DFT results

HSE06 run on C5GeSn2 in Amm2 finished: computed Eg^dir = 0.585 eV
r2SCAN run on Al4BSb5 in I-4m2 finished: effective mass of electrons = 0.16 m₀
r2SCAN run on Ag2ZnAlTe4 in Ama2 finished: crystallographic density Dx = 5.601 g/cm^3, average nearest-neighbor distance = 2.642 Å, lattice constant a = 8.739 Å, b = 8.938 Å, length of lattice vector c = 12.43 Å
LDA run on CoNb2Ru5 in Pmmm (remark: doubtful: it includes the strain energy of another functional's geometry) finished: formation energy per atom = -0.13 eV per atom
r2SCAN run on Al4Pt2TiW in Pmm2 finished: formation energy per atom = -0.52 eV per atom
r2SCAN run on AsIrTe in Pca2_1, -2.25% [010] uniaxial strain finished: effective mass of electrons = 0.77 m₀
HSE06 run on Au3CsRb2Sb2 in R-3m, with the lattice vectors of CsK2Au3Sb2 finished: computed Eg^dir = 1.682 eV, median optical transition energy E_med = 3.748 eV
HLE17 run on In3Rh2Ru in P4/mmm (remark: doubtful: the average over energy may be far from the value at the Fermi level itself, and can even change the other way) finished: density of states within about 0.4 eV of the Fermi energy = 0.409 states/eV per atom
PBEsol+U run on O6Ru2Sr in P6_3/mcm finished: atomic volume = 13.6 A^3/atom
PET-OMat-S (machine-learned potential) run on BaCdLa2S5 in I4/mcm finished: elastic modulus C44 = 10.10 GPa, Poisson's ratio (Voigt–Reuss–Hill average) = 0.348, longitudinal sound speed in the polycrystalline material = 3.929 km/s, transverse sound velocity vt of the polycrystalline aggregate = 1.899 km/s, Debye characteristic temperature from elastic data = 214.7 K
PBEsol run on Cd3MgSSe3 in P3m1, -3% biaxial strain parallel to (0001) finished: atomic volume = 25.8 A^3/atom
rVV10 run on Mn2CoGe in P4/mmm, +3% biaxial strain in the (001) plane, other dimensions held finished: orbital moment m_orb of the most strongly magnetic element = 0.018 Bohr magnetons, strain energy per atom = 25.31 meV per atom, average in-plane normal stress (+ tensile, − compressive) = 9.836 GPa
HSE06 run on HfMo3C2N2 in R-3m finished: atomic volume = 10.5 A^3/atom
HSEsol run on Na2ZrTeO6 in R-3 finished: computed Eg^dir = 4.447 eV
r2SCAN run on Mn3Pd4 in C2/m (remark: not the ground state) finished: bulk modulus B0 = 134 GPa
PET-OMat-S (machine-learned potential) run on RbLiCuP in P21/m finished: VRH shear modulus G = 12.11 GPa, aggregate Young's modulus Y (VRH) = 31.38 GPa, Poisson's ratio (Voigt–Reuss–Hill average) = 0.295, longitudinal sound speed in the polycrystalline material = 3.617 km/s, transverse sound velocity vt of the polycrystalline aggregate = 1.949 km/s, Debye characteristic temperature from elastic data = 223.5 K
HSE06+D3 run on C4H15B11Br6Ge in P-1 finished: crystallographic density Dx = 2.402 g/cm^3, average nearest-neighbor distance = 1.385 Å, lattice constant a = 7.677 Å, b = 10.69 Å, length of lattice vector c = 12.98 Å, Ge-site bond length averaged over the 3 nearest neighbours = 1.920 Å
CHGNet 0.3.0 (machine-learned potential) run on Hf4MgNi6Ti in Imm2, +0.5% biaxial strain parallel to (001) finished: atomic volume = 15.4 A^3/atom
PBEsol run on Sc4SbTe3 in P2/c finished: crystallographic density Dx = 5.786 g/cm^3, average nearest-neighbor distance = 2.871 Å, lattice constant a = 7.128 Å, b = 8.204 Å, length of lattice vector c = 7.122 Å, conventional-cell β = 109.4 degrees
r²SCAN+D4 run on C4H10N12O8 in C2/c finished: atomic volume = 9.9 A^3/atom [measured: volume 10.27 Å³/atom (296 K, diffraction)]
r2SCAN run on Rh2O3(II)-type Fe2O3 in Pbcn, -2.25% biaxial strain parallel to (100) finished: maximum spin magnetic moment on a single atom = 4.176 Bohr magnetons, average in-plane normal stress (+ tensile, − compressive) = -6.751 GPa [measured: unstrained Fe2O3 (α, corundum, R-3c): ordered moment 5 μB (for Fe, approximate, neutron diffraction)]
r²SCAN+D3(BJ) run on B2O4Zn in I4/m finished: harmonic average of the effective mass of holes over crystal directions = 1.775 m₀
r2SCAN run on HfZr2Li3 in I4/mmm finished: density of states within about 0.4 eV of the Fermi energy = 0.974 states/eV per atom
PBEsol run on NaO2RbZn in C2/c finished: effective mass of electrons = 0.31 m₀